r2SCAN run on LaInHgS3 (space group Cmcm), +1% axial strain in the [100] direction finished: calculated electronic band gap = 1.00 eV
vdW-DF2 run on TaSe2 (space group R-3m), +0.8% axial strain in the [1-100] direction finished: volume per atom = 25.8 A^3/atom [expt.: unstrained TaSe2 (P63/mmc): volume = 21.67 Å³/atom (diffraction)]
r2SCAN run on NbFeSb (space group P63mc) (remark: doubtful: the gap is so narrow that the bands may be inverted) finished: average electron effective mass = 2.66 m_0
PET-MAD-S 1.6 (machine-learned potential) run on Pt5LiAg2 (space group I4/mmm), +3% (001) biaxial strain, out-of-plane dimension fixed finished: strain energy Es = 26.73 meV per atom, ⟨σ∥⟩ (tension positive) = 8.554 GPa
r2SCAN run on MgScIn6 (space group P4/mmm) finished: volume per atom = 23.4 A^3/atom
PBEsol run on B7N5P2 (space group R3m), -0.75% biaxial strain in the (11-20) plane finished: volume per atom = 7.2 A^3/atom
HSE06+D3(BJ) run on SnSi3Sb4S4 (space group P1) finished: calculated lowest direct band-gap energy E_dir = 1.425 eV
HSE12s run on Pu2SOCl2 (space group P-4m2) finished: maximum atom-resolved spin moment = 4.685 μB
HSE06 run on Al5NAs2Bi2 (space group R3m) finished: calculated electronic band gap = 0.00 eV
r2SCAN run on LaCoAs (space group I41md) finished: νH = 0.334, polycrystalline longitudinal elastic wave velocity vl = 4.648 km/s, polycrystalline transverse sound velocity = 2.320 km/s, Debye temperature derived from elastic moduli = 284.0 K
PET-MAD-S 1.6 (machine-learned potential) run on Mo3Ru3Ga2 (space group R3m) (remark: without LO-TO splitting) finished: highest phonon wavenumber at q = 0 (without LO–TO splitting) = 249 cm^-1
HSE06 run on MnGeF4 (space group R-3m) finished: calculated electronic band gap = 5.15 eV
r2SCAN run on Hf3C2N (space group P-3m1) finished: volume per atom = 12.2 A^3/atom
r2SCAN run on InB3P4 (space group P-4m2) finished: calculated electronic band gap = 0.17 eV
r2SCAN run on Hf2FeCoNi2GaAl (space group Pmm2), with the lattice vectors of Ti2FeCoNi2GaAl finished: ⟨dNN⟩ = 2.523 Å, ⟨d⟩ from the Hf site to its 8 NNs = 2.531 Å
HSE06 run on LuSiO (space group R-3m) finished: calculated lowest direct band-gap energy E_dir = 1.657 eV, direction-averaged hole mass mh (harmonic mean) = 0.617 m_0